First-principles data

- Ni2TiAl [Fm-3m]: B3LYP energy of formation -0.67 eV/atom
- BaGa2Si2O8 [#15]: r2SCANh energy of formation -2.81 eV/atom
- EuAuSb [P63/mmc]: revPBE energy of formation -0.87 eV/atom
- cubic Laves phase HfV2: HSE06 hybrid DFT energy of formation -0.11 eV/atom
- Ni2MnGa [#225]: LAK energy of formation -0.36 eV/atom; vs expt.: formation enthalpy = -119 kJ/mol (give or take 0.04, by high-temperature direct reaction calorimetry)
- Zn2SiO4 [#148]: r2SCAN meta-GGA energy of formation -2.26 eV/atom; vs expt.: formation enthalpy = -1643.1 kJ/mol (298 K)
- Y3Sc2Al3O12 [Ia-3d]: DFT-LDA energy of formation -3.77 eV/atom
- argyrodite-type Ag8SiS6 [#33]: DFT (PBEsol) (remark: it relaxed far from the starting structure) energy of formation -0.20 eV/atom
- CuAl2-type FeGe2: MACE-MPA-0 (a learned potential that was trained on PBE), at its own relaxed structure and not DFT's energy of formation -0.03 eV/atom
- Be3Mn4Si3O12S [P-43n]: BEEF-vdW energy of formation -2.33 eV/atom
- beta-PdH: rVV10 energy of formation -0.01 eV/atom
- Nb5Ga3 [#140]: DFT (PBE) energy of formation -0.34 eV/atom; vs expt.: formation enthalpy = -212 kJ/mol, or -0.2747 eV/atom (powder, high-temperature direct synthesis calorimetry)
- dolerophanite (Cu2O(SO4)): PET-OMATPES (a learned potential that was trained on r2SCAN), at its own relaxed structure and not DFT's energy of formation -1.08 eV/atom; vs expt.: formation enthalpy = -223.8 kcal/mol, or -1.213 eV/atom (single crystal, 298 K)
- Si2ON2 [#36]: PBE0 energy of formation -1.74 eV/atom; vs expt.: formation enthalpy = -925 kJ/mol (sinoite, 298.15 K)
- coulsonite (FeV2O4): LAK energy of formation -2.42 eV/atom
- B1 LaP: r2SCAN+D3 energy of formation -1.83 eV/atom; vs expt.: formation enthalpy = -72.2 kcal/mol (NaCl type)